We ran DFT-PBEsol on α-SbO₂ and found that its mass density is 6.528 g/cm3, its ⟨d_NN⟩ is 2.003 Å, its lattice parameter a is 5.479 Å, its lattice constant b is 4.842 Å, its cell parameter along the c axis is 11.79 Å and its shortest interatomic distance involving Sb is 1.968 Å. In experiments on it, the density is 6.64 g/cm³ (orthorhombic, 298 K) and a = 5.434, b = 4.809, c = 11.779 Å (diffraction, on the paper's own axes). When Cu2InGaO4 (space group P-3m1) (-2.4% biaxial strain in the (0001) plane) is calculated with MACE-MPA-0+D3(BJ) (machine-learned potential) (remark: without LO-TO splitting), the top zone-centre optical mode is 683 cm⁻¹. We ran DFT-PBEsol on rhombohedral scandium bismuth gallium oxide ScBi₂GaO₆ (space group R3) (-0.5% uniaxial strain along [0001]) and found that its calculated band-gap energy is 3.0 eV. We ran DFT-PBEsol on cubic nickel aluminum carbide Ni₃AlC (space group Pm3̄m) and found that its ΔE_f is -0.2 eV per atom. When orthorhombic rhodium cobalt arsenide RhCoAs (space group Pnma) is calculated with DFT (LDA), the net magnetization is 0.0 μB per atom. When trigonal titanium niobium molybdenum nitride Ti₂NbMoN₄ (space group P3m1) (+1% uniaxial strain along [1-100]) is calculated with PW91, the calculated band-gap energy is 0.0 eV. We ran DFT-PBEsol on orthorhombic Y-Ni-Pb compound YNiPb₃ (space group Cmmm) and found that its electronic density of states near the Fermi level (within about 0.2 eV) is 0.434 states/eV per atom. We ran DFT-r2SCAN on a sheet of VTe2 (remark: without LO-TO splitting) and found that its top zone-centre optical mode is 293 cm⁻¹. We ran MACE-MPA-0 (machine-learned potential) on Sc2GeSi (space group Amm2) (+1% biaxial strain in the (001) plane) and found that its E(ε) − E(0) is 2.618 meV per atom and its mean in-plane stress σ_∥ (positive = tensile) is 2.206 GPa. When ZrSi7C8 (space group P3m1) is calculated with DFT-PBE, the m_h* (harmonic average over directions) is 0.321 m_0. We ran MACE-MPA-0 (machine-learned potential) on orthorhombic manganese aluminum telluride MnAl₂Te₄ (space group Fmm2) (-2.4% biaxial strain in the (001) plane) and found that its volume is 32 Å^3/atom. When tetragonal strontium scandium tantalum oxide Sr₂ScTaO₆ (space group P4/mmm) (+3.6% shear strain between [110] and [001]) is calculated with DFT (LDA), the calculated band-gap energy is 1.2 eV.